1. α-CsPbBr3: GW (G0W0 from PBE) theoretical band gap Eg 2.73 eV
2. 3C-SiC [F-43m], -1% uniaxial strain along [001]: PET-OMAD-S (machine-learned potential) volume 10.3 Å^3/atom [observed: unstrained SiC (F-43m): volume = 10.35 Å³/atom (diffraction)]